Computed values

| Crystal | Space group | System | Functional | Remark | Result | lab value |
|---|---|---|---|---|---|---|
| monoclinic MgSiAsP | Cc | - | r2SCAN meta-GGA | - | vibrational free energy F_vib at T = 50 K 48 meV atom⁻¹; vibrational free energy F_vib at T = 100 K 46 meV atom⁻¹; vibrational free energy F_vib at T = 200 K 34 meV atom⁻¹; vibrational free energy F_vib at T = 298 K 12 meV atom⁻¹; vibrational free energy F_vib at T = 600 K -94 meV atom⁻¹; vibrational free energy F_vib at T = 1000 K -292 meV atom⁻¹ | - |
| B11 ZrAg | P4/nmm | - | r2SCAN meta-GGA | - | percent expansion of the a axis for 1% volume expansion 0.33; percent c-axis strain at 1% volumetric strain 0.34 | - |
| monoclinic Ca2Ir2Si | C2/c | positive charge carriers (holes) | HSE06 + spin-orbit coupling | - | thermopower S with 1e+18 carriers/cm³ at 300 K -5 uV/K; thermopower S with 1e+19 carriers/cm³ at 300 K -5 uV/K; thermopower S with 1e+20 carriers/cm³ at 300 K -5 uV/K; thermopower S with 1e+21 carriers/cm³ at 300 K -7 uV/K | - |
| monoclinic Sr5N2S2 | C2/m | - | r2SCAN+rVV10 | without LO-TO splitting | highest-frequency Γ mode without LO–TO splitting 386 cm^-1 | - |
| hexagonal Gd(OH)3 | - | - | r2SCAN meta-GGA | without LO-TO splitting | highest-frequency Γ mode without LO–TO splitting 3796 cm^-1 | Gd(OH)3 (P63/m): highest zone-centre phonon 3615 cm⁻¹ (nanostructure, FTIR) |
| CaWF6 | R-3 | - | r2SCAN+U and HSE06 | - | wavenumber of the most intense infrared band 499 cm^-1; absolute infrared intensity of the most intense band 1154 km/mol; infrared intensity sum 2448 km/mol; max. polar LO freq. 632 cm^-1 | - |
| orthorhombic Sc5TeSe4 | Immm | - | r2SCAN meta-GGA | - | percent expansion of the a axis for 1% volume expansion 0.33; relative change in lattice constant b (%) for a volume expansion of 1% 0.35; percent c-axis strain at 1% volumetric strain 0.32 | - |
| triclinic LaCuW2O8 | P-1 | - | r2SCAN + spin-orbit coupling | The undoped crystal's own electrons and holes change the coefficient by 10 μV/K or more up to 10¹⁸ per cm³ at 900 K, and the second set's often at heavier doping and lower temperature too. Those values hang on the gap, and on giving electrons and holes the same relaxation time. r2SCAN usually makes a gap too narrow. HSE06 gives these bands a gap of 2.64 eV | undoped Seebeck coefficient at 900 K in the density-of-states scattering model -37 uV/K | - |
| In2GaAs3 | I-4m2 | - | r2SCAN+rVV10 | may be too low, without LO-TO splitting | frequency of the highest phonon mode 261 cm^-1 | - |
| trigonal RbAl(SO4)2 | P-3m1 | positive charge carriers (holes) | r2SCAN + spin-orbit coupling | - | peak thermoelectric power factor per relaxation time at 300 K 33 ×10¹⁰ W/(m K² s); peak thermoelectric power factor per relaxation time at 600 K 40 ×10¹⁰ W/(m K² s); peak thermoelectric power factor per relaxation time at 900 K 39 ×10¹⁰ W/(m K² s) | - |
| rhombohedral Ba4Mn3ScO12 | R-3m | 300 K | r2SCAN+U | - | intragrain lattice thermal conductivity along a for a grain size of 100 nm 2.7 W/(m K); lattice thermal conductivity along the b axis within a single 100 nm grain 2.7 W/(m K); lattice contribution to the thermal conductivity along c within one grain of size 100 nm 3.3 W/(m K) | - |
| monoclinic Mn2Te3O8 | C2/c | - | r2SCAN+U | - | average volume per atom 16 A^3/atom | volume 15.67 Å³/atom (diffraction) |
| FeAsSe | P21/c | at 600 K | r2SCAN meta-GGA | - | cubic force at classical thermal amplitudes (% of harmonic) 17; percent 4-phonon contribution to τ⁻¹ of heat-carrying phonons 7; coherence contribution to lattice thermal conductivity in percent 2 | - |
| Ti | P6/mmm | Ti 2p core level, reference: titanium, in space group 194 | r2SCAN meta-GGA | - | core-level binding energy referenced to the Fermi level 453.65 eV; core-level shift -0.15 eV; initial-state term of the binding energy shift ΔE_B -0.19 eV; core-hole screening contribution to the binding energy shift 0.04 eV | - |
| orthorhombic BaCrF5 | P212121 | 600 K | r2SCAN+U | - | frequency ω at which the normalized cumulative κ_L of 100 nm grains reaches 50% 47 cm^-1; frequency ω at which the normalized cumulative κ_L of 100 nm grains reaches 90% 276 cm^-1 | - |
| CaRuO4 | P-1 | at 600 K | r2SCAN meta-GGA | - | cubic force at classical thermal amplitudes (% of harmonic) 23; percent 4-phonon contribution to τ⁻¹ of heat-carrying phonons 12; coherence contribution to lattice thermal conductivity in percent 30 | - |
| orthorhombic CaTiN2 | Pmmn | - | r2SCAN + spin-orbit coupling | The undoped crystal's own electrons and holes change the coefficient by 10 μV/K or more up to 10¹⁸ per cm³ at 900 K, and the second set's often at heavier doping and lower temperature too. Those values hang on the gap, and on giving electrons and holes the same relaxation time. r2SCAN usually makes a gap too narrow. HSE06 gives these bands a gap of 1.84 eV | Seebeck coefficient S_a of the undoped material at 600 K -376 uV/K; Seebeck coefficient S_a of the undoped material at 900 K -221 uV/K; Seebeck coefficient S_b of the undoped material at 600 K -301 uV/K; Seebeck coefficient S_b of the undoped material at 900 K -188 uV/K; intrinsic Seebeck coefficient along the c axis at 600 K 1097 uV/K; intrinsic Seebeck coefficient along the c axis at 900 K 828 uV/K | - |
| C14 Cu2Cd | - | - | r2SCAN meta-GGA | - | vibrational free energy F_vib at T = 50 K 24 meV atom⁻¹; vibrational free energy F_vib at T = 100 K 19 meV atom⁻¹; vibrational free energy F_vib at T = 200 K -4 meV atom⁻¹; vibrational free energy F_vib at T = 298 K -39 meV atom⁻¹; vibrational free energy F_vib at T = 600 K -189 meV atom⁻¹; vibrational free energy F_vib at T = 1000 K -448 meV atom⁻¹ | - |
| KRuO4 | I41/a | - | r2SCAN meta-GGA | - | average phonon frequency ⟨ω⟩ 324 cm^-1; Θ_D from the first moment of the phonon DOS 622 K; maximum phonon gap 468 cm^-1; zero-point energy correction 60.3 meV atom⁻¹; constant-volume specific heat (Cv, 298 K) 0.576 J/g·K | - |
| tetragonal BaYS2F | P4/mmm | positive charge carriers (holes) | r2SCAN + spin-orbit coupling | - | thermopower S with 1e+18 carriers/cm³ at 600 K 580 uV/K; thermopower S with 1e+19 carriers/cm³ at 600 K 383 uV/K; thermopower S with 1e+20 carriers/cm³ at 600 K 203 uV/K; thermopower S with 1e+21 carriers/cm³ at 600 K 104 uV/K | - |
| rhombohedral LiDyS2 | R-3m | positive charge carriers (holes) | r2SCAN + spin-orbit coupling | - | thermopower S with 1e+18 carriers/cm³ at 300 K 574 uV/K; thermopower S with 1e+19 carriers/cm³ at 300 K 376 uV/K; thermopower S with 1e+20 carriers/cm³ at 300 K 179 uV/K; thermopower S with 1e+21 carriers/cm³ at 300 K 53 uV/K | - |
| trigonal AgPt2Se3 | P-3m1 | positive charge carriers (holes) | r2SCAN + spin-orbit coupling | The undoped crystal's own electrons and holes change the coefficient by 10 μV/K or more up to 10¹⁹ per cm³ at 300 K, up to 10²⁰ at 600 K and up to 10²¹ at 900 K, and the second set's often at heavier doping and lower temperature too. Those values, of which some even have their sign reversed, hang on the gap, and on giving electrons and holes the same relaxation time. r2SCAN usually makes a gap too narrow. HSE06 gives these bands a gap of 0.55 eV | peak thermoelectric power factor per relaxation time at 300 K 31 ×10¹⁰ W/(m K² s); peak thermoelectric power factor per relaxation time at 600 K 41 ×10¹⁰ W/(m K² s); peak thermoelectric power factor per relaxation time at 900 K 33 ×10¹⁰ W/(m K² s) | - |
| monoclinic Ga2TeS2 | Cc | - | r2SCAN+rVV10 | - | constant-volume specific heat (Cv, 298 K) 0.345 J/g·K | - |
| rhombohedral Sr3CoInO6 | R-3c | - | r2SCAN+U | - | frequency of the highest phonon mode 596 cm^-1; frequency of the uppermost LO branch as q → 0 596 cm^-1; average phonon frequency ⟨ω⟩ 306 cm^-1; Θ_D from the first moment of the phonon DOS 588 K; maximum phonon gap 10 cm^-1; zero-point energy correction 57.0 meV atom⁻¹ | - |
| monoclinic Cu(IO3)2 | P21/m | - | r2SCAN+rVV10 | without LO-TO splitting | highest-frequency Γ mode without LO–TO splitting 818 cm^-1 | - |
| triclinic AgCrF6 | P-1 | - | r2SCAN+U and HSE06 | - | max. polar LO freq. 746 cm^-1 | - |
| orthorhombic PtP2 | Pnnm | 300 K | r2SCAN meta-GGA | - | lattice thermal conductivity κ_L in the a direction 66 W/(m K); b-direction phonon thermal conductivity k_ph 72 W/(m K); c-axis lattice thermal conductivity 94 W/(m K) | PtP2 (Pa-3): thermal conductivity 0.26 W/(cm K) (polycrystal, 300 K, hot-pressed), thermal conductivity 0.26 W/(cm K) (polycrystal, 300 K, hot-pressed sample) |
| rhombohedral TlTbSe2 | R-3m | - | r2SCAN + spin-orbit coupling | - | undoped Seebeck coefficient at 900 K in the density-of-states scattering model 765 uV/K | - |
| orthorhombic CaGaO(BO3) | Ccc2 | - | r2SCAN meta-GGA | - | one-dimensional rms displacement of Ca atoms at 298 K 0.090 angstrom; one-dimensional rms displacement of Ga atoms at 298 K 0.083 angstrom; one-dimensional rms displacement of B atoms at 298 K 0.091 angstrom; one-dimensional rms displacement of O atoms at 298 K 0.106 angstrom | - |
| rhombohedral TlDyS2 | R-3m | free carriers (electrons) | r2SCAN + spin-orbit coupling | - | peak thermoelectric power factor per relaxation time at 300 K 16 ×10¹⁰ W/(m K² s); peak thermoelectric power factor per relaxation time at 600 K 45 ×10¹⁰ W/(m K² s); peak thermoelectric power factor per relaxation time at 900 K 79 ×10¹⁰ W/(m K² s) | - |
| orthorhombic MgCd2ZnO4 | Imma | - | r2SCAN + spin-orbit coupling | The undoped crystal's own electrons and holes change the coefficient by 10 μV/K or more up to 10¹⁸ per cm³ at 900 K, and the second set's often at heavier doping and lower temperature too. Those values hang on the gap, and on giving electrons and holes the same relaxation time. r2SCAN usually makes a gap too narrow. HSE06 gives these bands a gap of 1.92 eV | Seebeck coefficient S_a of the undoped material at 600 K -489 uV/K; Seebeck coefficient S_a of the undoped material at 900 K -299 uV/K; Seebeck coefficient S_b of the undoped material at 600 K -545 uV/K; Seebeck coefficient S_b of the undoped material at 900 K -328 uV/K; intrinsic Seebeck coefficient along the c axis at 600 K -415 uV/K; intrinsic Seebeck coefficient along the c axis at 900 K -273 uV/K | - |
| BaYAgTeSe2 | Cmcm | - | r2SCAN + spin-orbit coupling | - | intrinsic σ/τ at 600 K 4.9e-05 ×10¹⁸ per Ω m s; intrinsic σ/τ at 900 K 0.0040 ×10¹⁸ per Ω m s | - |